BiO₆Pb₂Sc (#225); HSE; calculated E_gap 3.25 eV
Se₄SnW (#156); DFT-LDA (remark: doubtful: it includes the strain energy of another functional's geometry); formation energy -0.18 eV per atom
C₃PbSi₃Sn (#156); GGA-PBEsol; density of electronic states g(E) within roughly 0.2 eV on either side of the Fermi level 0.226 states/eV per atom
LuO₄Ta (#115); GGA-PBE; formation energy -3.07 eV per atom
Li₂Mn₃O₈Se (#166); PBE+U; formation energy -1.84 eV per atom
Al₂BiSb (#160); DFT-LDA; softest optical mode frequency at q = 0 (negative if unstable) 38.76 cm^-1
ordered Ta₀.₅Nb₀.₅C (#166), uniaxial [0001] strain of +2.25%; r²SCAN; density of electronic states g(E) within roughly 0.2 eV on either side of the Fermi level 0.330 states/eV per atom; mean Fermi speed 7.676 10⁵ m/s; strain energy E_s 8.029 meV per atom; axial stress under uniaxial loading (tensile positive) 10.34 GPa
HfPtSi (#216), +2% (110) biaxial strain; GW (G₀W₀@PBE); calculated E_gap 1.34 eV
rock-salt HRb (#225); MACE-MPA-0 (machine-learned potential); cell volume per atom 26.9 Å³/atom; vs experiment: volume = 27.35 Å³/atom (298 K, diffraction)
Al2SiO5 (Pnnm), -2.25% biaxial strain in the (001) plane, other dimensions held; GGA-PBE; average distance from each atom to its closest neighbor 1.700 angstrom; shortest center-to-vertex distance in the O coordination polyhedron 1.623 angstrom; first-shell O bond distance (max.) 1.836 angstrom
HfZrO4 (Pc); GGA-PBE (remark: doubtful); direction-averaged hole mass m_h (harmonic mean) 2.312 m_0
Mn (#225); SevenNet-l3i5 (machine-learned potential); cell volume per atom 10.8 Å³/atom; vs experiment: Mn (I-43m): volume = 12.20 Å³/atom (diffraction)
Ge5Si (P3m1), at 1 GPa; Tersoff (force field) (remark: without LO-TO splitting); top zone-centre optical mode 432 cm^-1
Co₃Mn₂Pd (#156); GGA-PBEsol (remark: doubtful); density of electronic states g(E) within roughly 0.2 eV on either side of the Fermi level 1.186 states/eV per atom
Cd₂O₄Sn (#55); r²SCAN; formation energy -1.55 eV per atom
AgO₃Ta (#221), +4.5% (001) biaxial strain; PET-OMat-S (machine-learned potential); cell volume per atom 13.7 Å³/atom; vs experiment: unstrained AgO3Ta (R3c): volume = 12.10 Å³/atom (diffraction)
Al₄CoPt₃ (#146); PET-OMat-S (machine-learned potential); formation energy -0.89 eV per atom
Si₂TiV (#65); r²SCAN (remark: doubtful: it includes the strain energy of another functional's geometry); formation energy -0.41 eV per atom
ordered W₀.₇₅Mo₀.₂₅O₃ (#75), +1.5% (001) biaxial strain; HSE06@PBE; calculated smallest valence-to-conduction band gap at the same k-point 1.772 eV
ordered Na₀.₅Li₀.₅TaO₃ (#146), uniaxial [0001] strain of -1.5%; GGA-PBE; length of lattice vector a 5.419 angstrom; unit cell dimension c 13.69 angstrom; volumetric mass density 6.982 g/cc; average distance from each atom to its closest neighbor 2.005 angstrom; shortest center-to-vertex distance in the Na coordination polyhedron 2.317 angstrom; first-shell Na bond distance (max.) 2.592 angstrom
tetragonal NbRu; PBE+SOC; formation energy -0.16 eV per atom
HfNbO4 (R-3m), +3.6% uniaxial strain along [0001]; LAK; density of electronic states g(E) within roughly 0.2 eV on either side of the Fermi level 0.851 states/eV per atom
Bi₂Hf₃S₃ (#189); revPBE; cell volume per atom 25.0 Å³/atom
ordered Al₀.₅In₀.₅GaO₃ (#164), (101̄0) plane strained biaxially by +1.5%, remaining dimensions unchanged; GGA-PBEsol (remark: doubtful: it includes the strain energy of another functional's geometry); strain energy E_s 9.264 meV per atom